Calculated properties

Ga2AlN3 (P3m1) by LDA -> calculated smallest direct gap 2.455 eV [experiment: Ga2AlN3 (alloy, P63mc): band gap 4.09 eV (film, photoluminescence peak)]
FeAuOS (R3m) by rev-vdW-DF2 -> volume 14.7 Å³ per atom
Sc<sub>3</sub>LiNa<sub>2</sub>S<sub>6</sub> (P2/m), pressure: 20 GPa by HSE06 -> calculated smallest direct gap 0.303 eV
Ni<sub>9</sub>Fe<sub>2</sub>Mn (Cmmm), biaxial ε<sub>∥</sub> = -1.5%, (001) plane by PET-OMat-S (machine-learned potential) -> volume 10.9 Å³ per atom
Mg<sub>3</sub>PAs (Pmm2), biaxial ε<sub>∥</sub> = +3%, (001) plane by PBE+D3 -> energy relative to the unstrained cell 14.49 meV/atom, mean in-plane stress, positive in tension 3.187 GPa
TiSi<sub>3</sub>O<sub>8</sub> (Cmmm), biaxial ε<sub>∥</sub> = -2.4%, (100) plane by PW91 -> mean electron mass 1.73 electron masses
wurtzite CuCl (P6<sub>3</sub>mc), biaxial ε<sub>∥</sub> = -1%, (0001) plane by PW91 (remark: without LO-TO splitting) -> top optical phonon 250 cm⁻¹ [experiment: unstrained CuCl (F-43m): highest zone-centre phonon 173 cm⁻¹ (single crystal, 80 K, Raman)]
SnTaS<sub>4</sub> (Cmmm) by PBEsol -> energy of formation -0.59 eV per atom